Simulation summary

PET-OMat-S (machine-learned potential) gives B4 Mn1 (space group Pnnm, orthorhombic) (ε = +2.25% along [100], all other strain components zero) a total energy per atom referenced to zero strain of 5.314 meV per atom and an applied uniaxial stress (σ > 0 for tension) of 10.45 GPa.

PET-OMat-S (machine-learned potential) predicts that ordered Pd2In0.5Ga2.5 (space group Cm, monoclinic) (shear strain of +4.5% between the [010] and [100] directions) has a total energy per atom referenced to zero strain of 3.168 meV per atom and a shear stress of 1.307 GPa.

M08-SO predicts that Pb4AgAuO6 (space group Cmcm) (at 20 GPa) has a calculated electronic band gap of 3.65 eV.

GGA-PBEsol predicts that Pt2 Se5 Te1 Zr1 (space group Cm, monoclinic) (remark: doubtful) has an electron effective mass m* of 0.52 m0.

LDA predicts that AlB2-type ZrB2 (space group P6/mmm) has an electronic DOS in a window of about ±0.2 eV centered on the Fermi energy of 0.106 states/eV per atom.

GGA-PBEsol predicts that Ag1 Ga1 O8 Se2 (space group C2/m, monoclinic) (+2.4% uniaxial strain parallel to [001]) has an electron effective mass m* of 0.42 m0.

OFR2 predicts that Al6 Cu1 Ru2 (space group C2/c, monoclinic) (ε = -1.5% along [010], all other strain components zero) has an electronic DOS in a window of about ±0.4 eV centered on the Fermi energy of 0.468 states/eV per atom.

MACE-MPA-0 (machine-learned potential) gives Ag5 Cu2 (space group I4/mmm, tetragonal) a bulk modulus K of 90 GPa.

evGW0@r2SCAN predicts that ordered Sc0.5Ga0.25Al0.25N (space group I-4, tetragonal) has a calculated electronic band gap of 4.15 eV.

r2SCAN+rVV10 gives ordered MoS0.5Se1.5 (space group Pm, monoclinic) a density of 6.172 g/cm3, an average nearest-neighbor distance of 2.479 Å, an a-axis length of 5.927 Å, a unit-cell edge length b of 3.261 Å, a c of 6.415 Å and a β (conventional cell) of 90.07 degrees.

GGA-PBEsol predicts that Mn1 Ni1 O7 V2 (space group C2, monoclinic) (-3% uniaxial strain parallel to [001]) (remark: not the ground state) has a maximum atom-resolved spin moment of 3.852 μ_B, a total energy per atom referenced to zero strain of 3.661 meV per atom and an applied uniaxial stress (σ > 0 for tension) of -3.299 GPa.

r²SCAN predicts that Nb4 Ti1 (space group C2/m, monoclinic) (+1.6% uniaxial strain parallel to [100]) has an electronic DOS in a window of about ±0.2 eV centered on the Fermi energy of 1.315 states/eV per atom, a total energy per atom referenced to zero strain of 1.754 meV per atom and an applied uniaxial stress (σ > 0 for tension) of 2.204 GPa.

N12 predicts that Rb2Pb3Te5 (space group C2/m) (remark: doubtful: it includes the strain energy of another functional's geometry) has a formation energy of -0.42 eV/atom.

GGA-PBEsol gives Al1 Cu1 Te2 (space group I-42d, tetragonal) (+1.6% uniaxial strain parallel to [100]) a hole effective mass (harmonic mean over directions) of 0.238 m0, a total energy per atom referenced to zero strain of 0.958 meV per atom and an applied uniaxial stress (σ > 0 for tension) of 0.743 GPa.

PET-OMat-S (machine-learned potential) predicts that Mo2AuSe4 (space group Fd-3m) (remark: not the ground state) has a bulk modulus K of 65 GPa.

MS-B86bl predicts that Mo4CoRh (space group F-43m) has an electronic DOS in a window of about ±0.2 eV centered on the Fermi energy of 0.715 states/eV per atom, an electron spin polarization in an energy window around E_F of 5.74 % and a maximum atom-resolved spin moment of 1.851 μ_B.

GGA-PBEsol predicts that Te4 Ti5 (space group I4/m, tetragonal) (at a pressure of 0.5 GPa) has a calculated electronic band gap of 0.00 eV.

MACE-MPA-0 (machine-learned potential) predicts that Ga3 Ni1 Pd1 Pt1 Zr3 (space group P-62m, hexagonal) has an average volume per atom of 17.2 A^3/atom.

HSE06 gives ordered Sn0.6Si0.1Ge0.3 (space group Imm2, orthorhombic) (at a pressure of 1 GPa) an electronic DOS in a window of about ±0.2 eV centered on the Fermi energy of 0.032 states/eV per atom.

When USiO4 (I41/amd) is measured, the volume is 12.77 Å³/atom (diffraction). GGA-PBEsol gives coffinite (USiO4) an average volume per atom of 12.6 A^3/atom.

r²SCAN gives Bi1 Sb3 Y4 (space group Cmmm, orthorhombic) (at a pressure of 2 GPa) a longest Sb bond length in the first coordination shell of 3.089 Å and a relative volume change of -3.006 %.

MACE-MPA-0 (machine-learned potential) predicts that Bi5 Sb3 Sc10 Te2 (space group Amm2, orthorhombic) has an average volume per atom of 26.5 A^3/atom.

r²SCAN predicts that Ba2 Co1 Mg4 Pt1 (space group Pm, monoclinic) (remark: doubtful) has an average volume per atom of 27.3 A^3/atom.

LDA (VWN) gives Li1 Rh1 Se2 (space group P-3m1, trigonal) a calculated electronic band gap of 0.45 eV.